C28H14Cl2N4 (P-1): theory against experiment

### Volume
| source | value | notes |
|---|---|---|
| rVV10 | 10.63 Å³/atom | calculated |
| r²SCAN+rVV10 | 10.51 Å³/atom | calculated |
| r²SCAN+D3(BJ) | 10.61 Å³/atom | calculated |
| rev-vdW-DF2 | 10.79 Å³/atom | calculated |
| vdW-DF2 | 11.23 Å³/atom | calculated |
| expt. | 11.19 Å³/atom | 274 K, diffraction |